Simulation summary

Within r2SCAN+rVV10, Al₂TeSe₄ in I4/m, tetragonal is found to have a lattice thermal conductivity in its best direction at 300 K by the Boltzmann equation in r2SCAN of 6.45 W/(m K). When AgSbTe2 (P4/mmm) is measured, the volume is 27.91 Å³/atom (293 K, diffraction). AgSbTe2 in R-3m was studied in r2SCAN+rVV10, where its volume equals 27.8 Å³ per atom.